Computed values

Formula; Symmetry; Case; Theory; Result; observed
MgWO4; Imm2; -; PBE; cell volume per atom 30.6 A^3/atom; MgWO4 (P2/c): volume 10.98 Å³/atom (diffraction)
Ag2GeTe3; Cc; -; HSE06; calculated minimum direct band gap 0.48 eV; -
BaCu3InS4; Ama2, #40; -; r2SCAN; "density 4.99 g/cc; signed distance to the hull of all other phases (positive above) 12 meV per atom; energy of cohesion 4.01 eV atom⁻¹"; -
MnCl3; C2/c, #15; -; r²SCAN+U+rVV10; cell volume per atom 21.6 A^3/atom; -
MgNiO2; C2/m, #12; element: Ni; PBEsol+U+V (U and V by linear response); maximum local magnetic moment (PBEsol+U+V) 1.69 μ_B; -
Sc2Au2In; P42/mnm, #136; -; r2SCAN; ΔH_f -0.83 eV atom⁻¹; -
Ba2BiAs2; Fmmm; -; PBE; cell volume per atom 34.7 A^3/atom; -
Mn2Cr(PO4)2; P21/c, #14; -; r²SCAN+U; "density 3.65 g/cc; signed distance to the hull of all other phases (positive above) 22 meV per atom"; -
Ta3Co2Si3; Cmcm, #63; -; r2SCAN; ΔH_f -0.63 eV atom⁻¹; -
ScCoSi2; P63/mmc, #194; -; r2SCAN; magnetization M 0.00 Bohr magnetons per atom; -
Ta2NbB6; P6/mmm, #191; -; r2SCAN; bulk modulus B_0 310 GPa; -
Be2AlSi2O7F; P312, #149; -; r2SCAN; high-frequency dielectric constant ε_∞ (r2SCAN) 2.67; -
CuAlS2; P21/c; -; r2SCAN; "density 3.74 g/cc; energy of cohesion 4.15 eV atom⁻¹"; CuAlS2 (chalcopyrite, I-42d): density 3.47 g/cm³
FeCo2Zn; Fm-3m, #225; -; PBE; magnetization M 1.23 Bohr magnetons per atom; -
Nb2FeSi2; P4/mbm; -; r2SCAN; cell volume per atom 14.7 A^3/atom; -
Na2Ca3Sb4; P21/c, #14; -; PBEsol; ΔH_f -0.74 eV atom⁻¹; -
BaNi2(AsO4)2; R-3, #148; -; PBE; magnetization M 0.00 Bohr magnetons per atom; -
K2BrCl; Fd-3m, #227; -; HSEsol; "calculated minimum direct band gap 5.75 eV; density 2.46 g/cc; signed distance to the hull of all other phases (positive above) 3 meV per atom"; -
Cs3InSn4; Cmc21; -; r2SCAN; "density 4.22 g/cc; signed distance to the hull of all other phases (positive above) 25 meV per atom; energy of cohesion 2.51 eV atom⁻¹"; -
MgCl2; P-62m, #189; -; HSE06; calculated minimum direct band gap 4.80 eV; MgCl2 (R-3m): band gap 9.2 eV
RbRu2O5F; I41md, #109; -; HSE06; "calculated minimum direct band gap 1.50 eV; density 4.92 g/cc"; -
Cs2CoCl5; P4/mmm; -; r²SCAN+U+rVV10; "largest atom-resolved magnetic moment 2.10 μ_B; saturation magnetization 0.00 T; energy by which FM order is favored over the best competing order -51 meV per magnetic atom"; -
ZrNF; P-3m1, #164; -; r²SCAN+rVV10; "density 4.73 g/cc; signed distance to the hull of all other phases (positive above) 146 meV per atom; energy of cohesion 6.63 eV atom⁻¹"; -
PdF4; R3, #146; -; HSE06; calculated band gap 2.96 eV; -
IrSBr5; P-1; -; an optimally tuned hybrid (PBE-based, with a spin-orbit correction); calculated difference between the minimum direct gap and the fundamental gap with the optimally tuned hybrid functional 0.06 eV; -
glaserite-type K3YV2O8; -; -; HSE06; calculated minimum direct band gap 5.10 eV; -
CoNi8In7; Cm, #8; -; r2SCAN; "density 8.69 g/cc; signed distance to the hull of all other phases (positive above) 56 meV per atom; energy of cohesion 3.81 eV atom⁻¹; total density of states (TDOS) at E_F 0.48 per eV per atom"; -
RbIr2Ge2; I4/mmm, #139; -; r2SCAN; ΔH_f -0.32 eV atom⁻¹; -
Ba2HgCdTe4; I-42m, #121; -; HSE06; calculated minimum direct band gap 1.76 eV; -
GeNCl; Pmmn; -; r²SCAN+D4; cell volume per atom 16.0 A^3/atom; -
Ti5SiTe2; I4/mcm; -; r2SCAN; cell volume per atom 17.2 A^3/atom; -
CsAsTeO6; P312, #149; -; r²SCAN+rVV10; calculated band gap 3.74 eV; -